Relaxed structures from a DFT study of vanadium (V, which isn't a vacancy) on Li's site in LiNbO3 (R3c)

They can include metastable forms and reference structures, such as a clean host or a free molecule. Learned potentials proposed many of the starting structures, and made any amorphous part.

A periodic cell (Li37Nb38O114V, charge -1, atomic moments summing to 4.6 μB), relaxed in r2SCAN:
190
Lattice="7.7065 10.3818 4.6279 12.8441 -1.4831 -4.6279 -5.1376 11.8649 -4.6279" pbc="T T T"
V 7.708 10.387 -9.075
O 8.381 8.992 -7.68
O 6.129 10.471 -7.7
O 8.565 11.68 -7.694
Li 5.136 8.886 -6.952
Li 10.273 8.886 -6.958
Li 7.717 13.335 -6.948
Nb 10.287 5.93 -6.244
Nb 2.576 10.372 -6.244
Nb 7.73 10.366 -6.192
Nb 10.28 14.821 -6.247
O 12.151 3.034 -5.369
O 9.293 4.566 -5.367
O 6.83 5.752 -5.36
O 11.96 5.757 -5.359
O 9.592 7.471 -5.371
O 1.589 9.005 -5.367
O -0.861 10.211 -5.358
O 4.255 10.205 -5.37
O 1.887 11.913 -5.373
O 7.009 11.927 -5.364
O 12.154 11.916 -5.363
O 4.152 13.459 -5.373
O 9.282 13.46 -5.37
O 6.819 14.658 -5.367
O 11.944 14.659 -5.351
O 9.595 16.366 -5.367
O 11.861 17.905 -5.374
O 4.442 7.479 -5.343
O 6.724 9.004 -5.338
O 11.856 8.995 -5.347
O 9.406 10.221 -5.335
Li 10.283 2.981 -4.645
Li 2.569 7.413 -4.621
Li 7.719 7.405 -4.625
Li 12.852 7.408 -4.613
Li 0.022 11.856 -4.615
Li 5.141 11.861 -4.631
Li 10.293 11.877 -4.61
Li 7.722 16.312 -4.619
Li 12.838 16.312 -4.629
Nb 10.261 0.021 -3.967
Nb -2.519 13.36 -3.98
Nb 15.422 17.722 -3.992
Nb 12.852 4.444 -3.926
Nb 7.716 4.454 -3.93
Nb 0.009 8.897 -3.928
Nb 5.131 8.885 -3.926
Nb 10.301 8.891 -3.929
Nb 2.565 13.345 -3.937
Nb 7.707 13.343 -3.934
Nb 12.874 13.35 -3.938
Nb 10.28 17.795 -3.94
O 8.604 -0.176 -3.063
O 5.839 1.547 -3.053
O 10.974 1.527 -3.061
O 8.706 3.08 -3.058
O 13.836 3.078 -3.052
O 11.169 4.268 -3.055
O 8.403 5.987 -3.053
O -1.672 8.712 -3.053
O 8.607 8.708 -3.052
O 16.111 10.442 -3.057
O 3.563 11.979 -3.059
O 8.701 11.979 -3.058
O 6.029 13.174 -3.058
O 11.174 13.158 -3.063
O 16.301 13.169 -3.059
O 0.985 16.43 -3.056
O 6.134 16.413 -3.051
O 10.967 19.342 -3.065
O 3.575 3.078 -3.048
O 6.04 4.277 -3.049
O 3.265 5.999 -3.042
O 13.531 5.984 -3.042
O 0.996 7.527 -3.048
O 6.124 7.529 -3.044
O 11.273 7.517 -3.035
O 3.453 8.731 -3.039
O 13.742 8.721 -3.038
O 0.695 10.43 -3.049
O 5.825 10.436 -3.048
O 10.977 10.425 -3.041
O -1.58 11.963 -3.033
O 13.843 11.972 -3.046
O 0.895 13.161 -3.049
O -1.872 14.888 -3.044
O 3.26 14.87 -3.037
O 8.399 14.877 -3.049
O 13.538 14.88 -3.037
O 11.268 16.433 -3.049
O 16.414 16.419 -3.048
O 3.45 17.61 -3.047
O 8.61 17.608 -3.041
O 13.726 17.634 -3.036
Li 7.712 1.48 -2.31
Li 0.015 5.934 -2.32
Li 5.147 5.934 -2.309
Li 10.281 5.923 -2.309
Li 15.408 5.925 -2.316
Li 2.57 10.387 -2.307
Li 7.715 10.378 -2.323
Li 12.85 10.379 -2.306
Li 0.013 14.824 -2.318
Li 5.15 14.817 -2.317
Li 10.298 14.827 -2.318
Li 15.425 14.822 -2.3
Li 7.723 19.264 -2.313
Nb 0.025 3.022 -1.664
Nb 17.943 7.414 -1.66
Nb 5.198 20.739 -1.661
Nb 5.138 2.967 -1.64
Nb 10.283 2.953 -1.627
Nb 2.574 7.416 -1.612
Nb 7.715 7.422 -1.618
Nb 12.848 7.417 -1.621
Nb -0.035 11.866 -1.633
Nb 5.142 11.859 -1.627
Nb 10.288 11.871 -1.622
Nb 15.418 11.871 -1.632
Nb 2.593 16.316 -1.65
Nb 7.703 16.316 -1.624
Nb 12.876 16.355 -1.645
O 17.29 8.96 -0.762
O 9.288 10.502 -0.754
O 19.602 10.457 -0.756
O 6.819 11.695 -0.751
O 1.823 0.037 -0.729
O 4.151 1.582 -0.732
O 1.666 2.774 -0.718
O 6.818 2.778 -0.729
O 4.457 4.504 -0.741
O 9.58 4.488 -0.736
O 1.58 6.049 -0.733
O 6.718 6.05 -0.744
O 11.859 6.058 -0.712
O 4.249 7.245 -0.732
O 9.39 7.23 -0.735
O 14.525 7.23 -0.731
O 1.883 8.952 -0.731
O 7.024 8.956 -0.75
O 12.162 8.957 -0.727
O 4.147 10.501 -0.742
O 14.437 10.501 -0.742
O 1.666 11.674 -0.732
O 11.962 11.689 -0.737
O 17.108 11.697 -0.746
O 4.456 13.402 -0.74
O 9.599 13.403 -0.742
O 14.739 13.403 -0.74
O 6.715 14.944 -0.727
O 1.557 14.953 -0.744
O 11.857 14.962 -0.741
O 4.248 16.149 -0.735
O 9.368 16.13 -0.719
O 1.865 17.856 -0.727
O 7.024 17.857 -0.74
O 4.14 19.443 -0.701
O 1.674 20.647 -0.742
Li 2.573 4.444 0.004
Li 7.699 4.444 -0.028
Li 5.14 8.91 -0.02
Li 10.276 8.896 -0.01
Li 15.415 8.89 -0.013
Li 2.568 13.352 -0.028
Li 7.72 13.353 -0.012
Li 12.851 13.358 -0.011
Li 5.154 17.808 -0.006
Nb 5.14 5.927 0.691
Nb 10.28 5.895 0.668
Nb 2.556 10.409 0.674
Nb 7.72 10.385 0.693
Nb 12.857 10.382 0.69
Nb 5.144 14.828 0.686
Nb 10.331 14.849 0.662
O 3.463 5.754 1.572
O 10.929 7.441 1.622
O 5.833 7.469 1.576
O 3.555 9.023 1.567
O 8.702 9.02 1.564
O 13.834 9.014 1.581
O 6.032 10.208 1.551
O 11.177 10.22 1.582
O 8.405 11.92 1.56
O 6.127 13.463 1.58
O 8.635 14.636 1.596
O 5.832 16.36 1.584
Li 7.732 7.416 2.28
Li 5.153 11.857 2.273
Li 10.277 11.876 2.296

A periodic cell (Li37Nb38O114V, charge +1, atomic moments summing to 2.7 μB), relaxed in r2SCAN with forces of up to 0.10 eV/Å left:
190
Lattice="7.7065 10.3818 4.6279 12.8441 -1.4831 -4.6279 -5.1376 11.8649 -4.6279" pbc="T T T"
V 7.709 10.382 -9.097
O 8.411 8.977 -7.721
O 6.142 10.475 -7.72
O 8.572 11.691 -7.719
Li 5.134 8.894 -6.946
Li 10.285 8.895 -6.945
Li 7.71 13.352 -6.945
Nb 10.283 5.933 -6.237
Nb 2.568 10.376 -6.238
Nb 7.708 10.381 -6.193
Nb 10.273 14.835 -6.237
O 12.157 3.023 -5.368
O 9.28 4.572 -5.367
O 6.815 5.75 -5.368
O 11.953 5.754 -5.364
O 4.456 7.474 -5.372
O 9.591 7.479 -5.376
O 1.576 9.019 -5.365
O 6.721 9.003 -5.364
O 11.851 9.018 -5.373
O -0.891 10.208 -5.366
O 4.252 10.202 -5.374
O 9.395 10.216 -5.363
O 1.891 11.924 -5.368
O 7.009 11.925 -5.364
O 12.165 11.925 -5.37
O 4.142 13.47 -5.37
O 9.28 13.463 -5.376
O 11.952 14.649 -5.365
O 6.815 14.651 -5.371
O 9.593 16.371 -5.365
O 11.855 17.913 -5.368
Li 10.276 2.976 -4.63
Li 2.57 7.416 -4.625
Li 7.711 7.405 -4.621
Li 12.845 7.415 -4.625
Li 0.01 11.861 -4.631
Li 5.13 11.867 -4.622
Li 10.284 11.872 -4.621
Li 7.709 16.314 -4.625
Li 12.838 16.309 -4.63
Nb 10.237 0.033 -3.955
Nb -2.517 13.366 -3.954
Nb 15.406 17.744 -3.954
Nb 7.711 4.448 -3.93
Nb 12.848 4.448 -3.926
Nb 0 8.896 -3.926
Nb 5.133 8.895 -3.923
Nb 10.283 8.894 -3.924
Nb 2.569 13.345 -3.93
Nb 12.844 13.35 -3.929
Nb 7.709 13.354 -3.923
Nb 10.275 17.799 -3.925
O 8.595 -0.173 -3.054
O 5.822 1.539 -3.053
O 10.966 1.531 -3.056
O 3.564 3.089 -3.058
O 8.703 3.081 -3.059
O 13.844 3.081 -3.056
O 6.031 4.266 -3.052
O 11.169 4.262 -3.056
O 3.255 5.99 -3.054
O 8.392 5.985 -3.055
O 13.53 5.985 -3.052
O 0.99 7.536 -3.052
O 6.129 7.533 -3.055
O 11.27 7.53 -3.055
O -1.682 8.715 -3.057
O 3.457 8.72 -3.056
O 8.602 8.716 -3.058
O 13.736 8.718 -3.055
O 0.68 10.441 -3.056
O 5.82 10.438 -3.058
O 10.963 10.437 -3.055
O 16.094 10.438 -3.057
O -1.584 11.983 -3.057
O 3.559 11.986 -3.055
O 8.702 11.987 -3.058
O 13.84 11.986 -3.051
O 0.888 13.168 -3.06
O 6.031 13.17 -3.055
O 11.171 13.17 -3.055
O 16.306 13.167 -3.054
O -1.872 14.888 -3.052
O 3.251 14.889 -3.051
O 8.396 14.891 -3.054
O 13.532 14.892 -3.058
O 0.994 16.434 -3.053
O 6.133 16.432 -3.054
O 11.274 16.437 -3.055
O 16.402 16.424 -3.052
O 3.464 17.613 -3.059
O 8.603 17.62 -3.052
O 13.741 17.624 -3.058
O 10.962 19.344 -3.056
Li 7.703 1.487 -2.307
Li 0 5.939 -2.313
Li 5.14 5.932 -2.311
Li 10.278 5.928 -2.315
Li 15.409 5.926 -2.313
Li 2.568 10.381 -2.315
Li 7.708 10.38 -2.316
Li 12.845 10.38 -2.311
Li 0.01 14.832 -2.306
Li 5.14 14.829 -2.311
Li 10.279 14.832 -2.315
Li 15.413 14.822 -2.306
Li 7.715 19.278 -2.313
Nb 0.027 3 -1.643
Nb 5.145 2.976 -1.626
Nb 10.277 2.965 -1.616
Nb 2.568 7.415 -1.615
Nb 7.706 7.416 -1.615
Nb 12.846 7.413 -1.615
Nb 17.941 7.418 -1.643
Nb 0.001 11.865 -1.616
Nb 5.14 11.865 -1.615
Nb 10.276 11.863 -1.615
Nb 15.403 11.865 -1.626
Nb 2.575 16.303 -1.626
Nb 7.709 16.315 -1.615
Nb 12.846 16.314 -1.615
Nb 5.155 20.726 -1.643
O 4.141 1.592 -0.752
O 1.693 2.791 -0.755
O 17.29 8.971 -0.761
O 1.879 17.864 -0.751
O 4.137 19.386 -0.76
O 1.839 0.038 -0.747
O 6.81 2.788 -0.738
O 4.455 4.503 -0.738
O 9.591 4.503 -0.742
O 11.854 6.048 -0.742
O 1.573 6.05 -0.742
O 6.711 6.052 -0.74
O 4.241 7.235 -0.735
O 9.382 7.233 -0.74
O 14.524 7.234 -0.74
O 1.882 8.957 -0.743
O 7.024 8.957 -0.746
O 12.165 8.953 -0.737
O 4.143 10.505 -0.741
O 9.283 10.502 -0.746
O 14.425 10.503 -0.738
O 19.599 10.471 -0.747
O 1.675 11.69 -0.741
O 6.815 11.687 -0.744
O 11.954 11.684 -0.738
O 17.101 11.689 -0.748
O 4.457 13.408 -0.74
O 9.597 13.407 -0.741
O 14.732 13.401 -0.74
O 1.579 14.954 -0.74
O 6.715 14.956 -0.736
O 11.855 14.95 -0.741
O 4.242 16.138 -0.736
O 9.386 16.139 -0.74
O 7.025 17.859 -0.741
O 1.682 20.638 -0.744
Li 2.572 4.457 0.003
Li 7.705 4.45 0
Li 5.14 8.901 -0.009
Li 10.275 8.898 -0.009
Li 15.408 8.895 0.002
Li 7.709 13.347 -0.009
Li 12.847 13.344 0
Li 2.573 13.35 0
Li 5.146 17.793 0.002
Nb 5.14 5.934 0.699
Nb 10.277 5.919 0.687
Nb 2.56 10.387 0.687
Nb 7.708 10.382 0.693
Nb 12.844 10.38 0.698
Nb 5.14 14.828 0.7
Nb 10.287 14.836 0.687
O 3.463 5.749 1.576
O 5.823 7.474 1.58
O 10.966 7.467 1.571
O 3.555 9.015 1.57
O 8.699 9.014 1.565
O 13.84 9.02 1.577
O 6.028 10.204 1.564
O 11.167 10.199 1.578
O 8.397 11.922 1.567
O 6.133 13.467 1.579
O 8.601 14.658 1.569
O 5.82 16.371 1.578
Li 7.723 7.411 2.275
Li 5.133 11.852 2.277
Li 10.277 11.872 2.275

A periodic cell (Li37Nb38O114V, charge +3, atomic moments summing to 1 μB), relaxed in r2SCAN:
190
Lattice="7.7065 10.3818 4.6279 12.8441 -1.4831 -4.6279 -5.1376 11.8649 -4.6279" pbc="T T T"
V 7.709 10.454 -9.175
O 8.324 9.051 -7.845
O 6.19 10.512 -7.818
O 8.577 11.62 -7.826
Li 5.133 8.913 -6.986
Li 10.261 8.895 -6.986
Li 7.715 13.345 -6.982
Nb 10.292 5.938 -6.237
Nb 2.553 10.357 -6.231
Nb 7.699 10.38 -6.201
Nb 10.261 14.846 -6.237
O 12.16 2.983 -5.374
O 9.276 4.577 -5.379
O 6.807 5.746 -5.381
O 11.955 5.743 -5.365
O 4.452 7.472 -5.386
O 9.582 7.488 -5.402
O 1.563 9.011 -5.362
O 6.718 9.002 -5.406
O 11.849 9.018 -5.383
O -0.912 10.217 -5.371
O 4.255 10.201 -5.402
O 9.386 10.216 -5.41
O 1.892 11.921 -5.372
O 7.003 11.925 -5.408
O 12.174 11.922 -5.378
O 4.137 13.477 -5.38
O 9.273 13.455 -5.405
O 11.946 14.643 -5.377
O 6.815 14.651 -5.389
O 9.597 16.38 -5.363
O 11.879 17.933 -5.37
Li 10.278 2.982 -4.656
Li 0.027 11.849 -4.65
Li 12.819 16.298 -4.655
Li 2.562 7.416 -4.633
Li 7.707 7.405 -4.635
Li 12.845 7.413 -4.632
Li 5.125 11.868 -4.637
Li 10.283 11.871 -4.642
Li 7.707 16.317 -4.634
Nb 10.164 0.068 -3.974
Nb -2.436 13.375 -3.994
Nb 15.379 17.698 -4.003
Nb 7.725 4.448 -3.945
Nb 12.857 4.446 -3.923
Nb -0.011 8.89 -3.921
Nb 5.12 8.896 -3.935
Nb 10.284 8.886 -3.937
Nb 2.565 13.332 -3.938
Nb 7.71 13.36 -3.938
Nb 12.834 13.356 -3.941
Nb 10.27 17.81 -3.924
O 5.812 1.539 -3.062
O 10.971 1.525 -3.086
O 3.552 3.09 -3.072
O 8.701 3.076 -3.076
O 13.856 3.07 -3.074
O 6.022 4.259 -3.061
O 11.17 4.257 -3.071
O 3.252 5.987 -3.066
O 8.389 5.983 -3.067
O 13.531 5.979 -3.052
O 0.987 7.539 -3.054
O 6.129 7.539 -3.076
O 11.274 7.531 -3.063
O -1.699 8.713 -3.067
O 3.451 8.713 -3.062
O 8.599 8.716 -3.08
O 13.738 8.714 -3.061
O 0.676 10.439 -3.065
O 5.817 10.438 -3.08
O 10.955 10.438 -3.076
O 16.092 10.436 -3.072
O -1.585 11.971 -3.08
O 3.558 11.986 -3.064
O 8.701 11.987 -3.081
O 13.85 11.987 -3.053
O 0.884 13.169 -3.073
O 6.032 13.166 -3.075
O 11.171 13.171 -3.066
O 16.314 13.163 -3.059
O -1.869 14.87 -3.054
O 3.246 14.898 -3.053
O 8.386 14.896 -3.064
O 13.533 14.897 -3.077
O 0.994 16.442 -3.06
O 6.131 16.437 -3.06
O 11.274 16.442 -3.069
O 16.381 16.454 -3.051
O 3.467 17.62 -3.069
O 8.604 17.623 -3.053
O 13.732 17.637 -3.078
O 10.959 19.364 -3.071
O 8.585 -0.151 -3.045
Li 7.684 1.501 -2.296
Li 5.145 5.944 -2.321
Li 10.279 5.931 -2.335
Li 15.409 5.927 -2.323
Li -0.008 5.971 -2.326
Li 2.569 10.377 -2.328
Li 7.707 10.381 -2.342
Li 12.835 10.378 -2.325
Li 0.022 14.837 -2.301
Li 5.146 14.82 -2.322
Li 10.27 14.833 -2.347
Li 15.411 14.815 -2.31
Li 7.72 19.271 -2.326
Nb 0.095 3.081 -1.751
Nb 5.159 3.001 -1.655
Nb 17.934 7.422 -1.675
Nb 15.383 11.857 -1.65
Nb 2.59 16.285 -1.65
Nb 5.17 20.681 -1.693
Nb 10.281 2.959 -1.632
Nb 2.565 7.411 -1.613
Nb 7.705 7.42 -1.631
Nb 12.847 7.416 -1.615
Nb 0.002 11.859 -1.623
Nb 5.142 11.86 -1.63
Nb 10.272 11.859 -1.633
Nb 7.702 16.317 -1.615
Nb 12.855 16.332 -1.643
O 4.111 1.57 -0.789
O 1.678 2.777 -0.765
O 1.56 6.042 -0.759
O 6.702 6.059 -0.753
O 9.38 7.23 -0.753
O 14.53 7.227 -0.753
O 7.023 8.96 -0.763
O 17.307 8.967 -0.765
O 4.141 10.504 -0.752
O 9.28 10.499 -0.765
O 6.818 11.683 -0.768
O 11.95 11.673 -0.752
O 17.143 11.66 -0.785
O 9.596 13.408 -0.755
O 11.859 14.944 -0.755
O 1.875 17.906 -0.781
O 7.023 17.866 -0.751
O 4.147 19.395 -0.758
O 6.796 2.786 -0.747
O 4.447 4.494 -0.74
O 9.59 4.504 -0.749
O 11.852 6.051 -0.747
O 4.239 7.233 -0.739
O 1.884 8.952 -0.741
O 12.164 8.954 -0.737
O 14.434 10.502 -0.736
O 1.68 11.686 -0.746
O 4.468 13.409 -0.748
O 14.746 13.39 -0.749
O 1.584 14.969 -0.747
O 6.716 14.954 -0.732
O 4.236 16.143 -0.732
O 9.384 16.138 -0.75
Li 7.71 13.332 -0.068
Li 2.565 4.472 -0.001
Li 7.694 4.455 -0.019
Li 5.142 8.905 -0.036
Li 10.265 8.9 -0.044
Li 15.393 8.877 -0.012
Li 12.857 13.325 -0.027
Li 2.58 13.353 -0.019
Li 5.158 17.788 -0.001
Nb 10.348 14.844 0.629
Nb 5.141 5.938 0.695
Nb 10.266 5.898 0.66
Nb 2.554 10.392 0.672
Nb 7.705 10.378 0.67
Nb 12.833 10.379 0.697
Nb 5.143 14.818 0.699
O 8.698 9.014 1.542
O 6.027 10.212 1.542
O 8.398 11.928 1.538
O 3.465 5.744 1.572
O 5.831 7.481 1.581
O 10.957 7.472 1.567
O 3.569 9.025 1.578
O 13.839 9.025 1.576
O 11.155 10.209 1.586
O 6.13 13.444 1.596
O 8.603 14.673 1.562
O 5.808 16.372 1.573
Li 7.722 7.418 2.232
Li 5.107 11.844 2.219
Li 10.276 11.873 2.224
O 6.867 8.88 3.876
O 9.431 10.383 3.889
O 6.879 11.814 3.901

A periodic cell (Li15Nb16O48V, charge +4), relaxed in HSE06 with forces of up to 0.32 eV/Å left:
80
Lattice="-5.1376 -8.8986 0 -10.2753 0 0 -5.1376 -2.9662 -9.2559" pbc="T T T"
V -5.131 -2.961 -9.199
Nb -17.885 -10.338 -8.544
Nb -12.916 -10.322 -8.537
Nb -15.426 -6.024 -8.537
Nb -10.274 -5.929 -8.513
O -9.389 -10.686 -7.776
O -14.824 -4.323 -7.769
O -6.607 -2.793 -7.764
O -12.21 -8.862 -7.668
O -9.257 -7.236 -7.658
O -11.916 -6.169 -7.663
O -6.776 -6.142 -7.676
O -9.655 -4.4 -7.657
O -11.841 -2.79 -7.674
O -14.461 -10.593 -7.622
O -17.35 -8.874 -7.62
O -14.426 -7.227 -7.618
Li -10.279 -8.896 -7.02
Li -7.71 -4.453 -7.026
Li -12.836 -4.445 -7.027
Li -15.408 -8.897 -6.841
Nb -12.847 -7.383 -6.203
Nb -7.729 -7.429 -6.204
Nb -10.253 -2.973 -6.205
Nb -5.137 -2.966 -6.149
O -16.027 -10.349 -5.356
O -13.855 -8.704 -5.36
O -16.365 -7.642 -5.35
O -10.934 -10.342 -5.331
O -8.735 -8.722 -5.339
O -11.208 -7.62 -5.308
O -13.465 -5.871 -5.333
O -8.345 -5.889 -5.315
O -11.274 -4.287 -5.317
O -6.117 -4.3 -5.321
O -8.632 -3.201 -5.332
O -13.765 -3.149 -5.324
Li -12.901 -10.381 -4.723
Li -17.953 -10.323 -4.716
Li -15.377 -5.981 -4.718
Li -10.274 -5.933 -4.675
Nb -15.407 -8.894 -3.914
Nb -10.356 -8.836 -3.933
Nb -7.716 -4.551 -3.938
Nb -12.742 -4.4 -3.937
O -6.784 -9.12 -3.058
O -14.775 -7.36 -3.054
O -9.261 -1.32 -3.057
O -11.929 -9.089 -2.981
O -9.675 -7.373 -3.005
O -6.717 -5.784 -2.974
O -11.823 -5.726 -3.003
O -9.324 -4.698 -3.003
O -4.181 -4.645 -3.012
O -12.175 -2.921 -2.978
O -7.063 -2.949 -3.017
O -4.156 -1.298 -3.01
Li -12.843 -7.378 -2.42
Li -7.732 -7.438 -2.417
Li -10.237 -2.977 -2.414
Li -5.13 -2.96 -2.334
Nb -4.998 -5.808 -1.72
Nb -7.673 -1.662 -1.721
Nb -2.733 -1.419 -1.713
Nb -10.273 -5.927 -1.61
O -13.806 -8.922 -0.654
O -8.339 -8.827 -0.737
O -11.323 -7.252 -0.726
O -13.756 -6.159 -0.728
O -8.614 -6.176 -0.716
O -10.893 -4.366 -0.721
O -5.745 -4.45 -0.711
O -8.737 -2.803 -0.738
O -3.557 -2.747 -0.717
O -6.122 -1.705 -0.709
O -5.921 -7.494 -0.646
O -11.103 -1.379 -0.641
Li -7.644 -4.439 -0.018
Li -2.605 -4.396 -0.019
Li -5.162 -0.054 -0.021

A periodic cell (Li15Nb16O48V, charge +3, net moment 1 μB), relaxed in HSE06 with forces of up to 0.28 eV/Å left:
80
Lattice="-5.1376 -8.8986 0 -10.2753 0 0 -5.1376 -2.9662 -9.2559" pbc="T T T"
V -10.27 -11.781 -9.132
Nb -17.86 -10.36 -8.574
Nb -15.455 -6.01 -8.571
Nb -12.931 -10.321 -8.543
Nb -10.272 -5.928 -8.523
O -9.375 -10.667 -7.779
O -14.843 -4.305 -7.788
O -6.643 -2.796 -7.754
O -12.218 -8.862 -7.674
O -9.26 -7.238 -7.663
O -11.911 -6.163 -7.664
O -6.784 -6.148 -7.672
O -9.649 -4.401 -7.659
O -11.833 -2.801 -7.668
O -14.479 -10.587 -7.628
O -17.354 -8.879 -7.641
O -14.428 -7.198 -7.637
Li -10.273 -8.892 -7.004
Li -12.853 -4.455 -7.033
Li -7.714 -4.453 -7.009
Li -15.415 -8.878 -6.859
Nb -12.836 -7.391 -6.204
Nb -7.733 -7.417 -6.204
Nb -10.261 -2.977 -6.201
Nb -5.145 -2.97 -6.147
O -16.037 -10.357 -5.351
O -13.858 -8.71 -5.368
O -8.736 -8.729 -5.353
O -16.364 -7.644 -5.358
O -10.933 -10.345 -5.337
O -11.215 -7.627 -5.318
O -13.476 -5.871 -5.343
O -8.337 -5.89 -5.316
O -11.274 -4.295 -5.319
O -6.12 -4.303 -5.322
O -13.771 -3.156 -5.34
O -8.633 -3.196 -5.337
Li -12.889 -10.375 -4.677
Li -17.967 -10.333 -4.67
Li -15.389 -5.984 -4.719
Li -10.264 -5.951 -4.676
Nb -15.41 -8.896 -3.917
Nb -10.306 -8.882 -3.905
Nb -7.705 -4.496 -3.905
Nb -12.761 -4.422 -3.941
O -6.78 -9.118 -3.058
O -14.781 -7.36 -3.057
O -9.264 -1.314 -3.055
O -11.913 -9.103 -2.998
O -9.664 -7.362 -3.017
O -6.724 -5.778 -2.974
O -11.839 -5.742 -3.006
O -9.34 -4.68 -3.008
O -4.194 -4.645 -3.018
O -12.197 -2.931 -3.007
O -7.081 -2.936 -3.019
O -4.127 -1.283 -3.011
Li -12.852 -7.413 -2.406
Li -7.729 -7.449 -2.415
Li -10.254 -2.947 -2.387
Li -5.125 -2.92 -2.333
Nb -5.016 -5.814 -1.714
Nb -10.264 -5.926 -1.635
Nb -7.704 -1.572 -1.647
Nb -2.61 -1.443 -1.625
O -13.666 -8.916 -0.678
O -8.341 -8.829 -0.735
O -5.957 -7.458 -0.657
O -11.294 -7.259 -0.733
O -13.76 -6.155 -0.737
O -8.618 -6.165 -0.72
O -5.753 -4.453 -0.706
O -10.908 -4.386 -0.727
O -8.718 -2.813 -0.733
O -3.56 -2.76 -0.722
O -6.104 -1.711 -0.712
O -11.151 -1.518 -0.693
Li -7.662 -4.428 -0.013
Li -2.61 -4.421 -0.013
Li -5.139 -0.061 -0.039

A periodic cell (Li15Nb16O48V, charge +2, net moment 2 μB), relaxed in HSE06 with forces of up to 0.20 eV/Å left:
80
Lattice="-5.1376 -8.8986 0 -10.2753 0 0 -5.1376 -2.9662 -9.2559" pbc="T T T"
V -5.157 -2.94 -9.133
Nb -17.884 -10.368 -8.58
Nb -12.9 -10.319 -8.558
Nb -15.433 -6.01 -8.566
Nb -10.276 -5.927 -8.53
O -9.389 -10.669 -7.776
O -14.803 -4.346 -7.768
O -14.476 -10.59 -7.654
O -12.212 -8.857 -7.664
O -9.266 -7.237 -7.666
O -11.915 -6.158 -7.669
O -6.774 -6.157 -7.672
O -9.648 -4.402 -7.664
O -11.842 -2.796 -7.666
O -6.667 -2.799 -7.737
O -17.357 -8.88 -7.649
O -14.423 -7.229 -7.646
Li -10.261 -8.902 -6.992
Li -12.847 -4.456 -6.996
Li -7.712 -4.45 -6.994
Li -15.413 -8.898 -6.879
Nb -12.831 -7.399 -6.207
Nb -7.725 -7.411 -6.211
Nb -10.266 -2.978 -6.208
Nb -5.141 -2.967 -6.156
O -16.036 -10.348 -5.36
O -13.848 -8.714 -5.36
O -8.729 -8.732 -5.359
O -16.359 -7.638 -5.355
O -13.473 -5.877 -5.353
O -10.926 -10.346 -5.344
O -11.206 -7.621 -5.323
O -8.343 -5.891 -5.335
O -11.28 -4.281 -5.327
O -6.125 -4.301 -5.337
O -13.772 -3.158 -5.339
O -8.632 -3.19 -5.347
Li -12.874 -10.375 -4.653
Li -17.96 -10.346 -4.663
Li -15.392 -5.967 -4.665
Li -10.268 -5.929 -4.669
Nb -15.408 -8.895 -3.919
Nb -10.284 -8.88 -3.911
Nb -7.699 -4.469 -3.908
Nb -12.811 -4.436 -3.913
O -6.773 -9.122 -3.052
O -9.268 -1.313 -3.051
O -11.905 -9.114 -3.025
O -14.779 -7.372 -3.05
O -9.644 -7.373 -3.012
O -11.842 -5.756 -3.015
O -6.719 -5.766 -3.003
O -9.344 -4.678 -3.022
O -4.199 -4.671 -3.029
O -12.201 -2.933 -3.007
O -7.076 -2.935 -3.029
O -4.134 -1.3 -3.022
Li -12.855 -7.422 -2.382
Li -7.691 -7.44 -2.371
Li -10.247 -2.954 -2.38
Li -5.138 -2.952 -2.332
Nb -10.266 -5.919 -1.635
Nb -5.082 -5.88 -1.641
Nb -7.706 -1.521 -1.628
Nb -2.615 -1.458 -1.63
O -13.568 -8.879 -0.729
O -8.343 -8.839 -0.741
O -6.046 -7.324 -0.698
O -11.285 -7.245 -0.725
O -13.77 -6.138 -0.725
O -8.636 -6.138 -0.713
O -10.911 -4.389 -0.729
O -5.759 -4.42 -0.722
O -8.721 -2.8 -0.74
O -3.566 -2.771 -0.723
O -6.091 -1.703 -0.719
O -11.187 -1.565 -0.683
Li -7.67 -4.413 -0.025
Li -2.603 -4.426 -0.014
Li -5.124 -0.04 -0.028
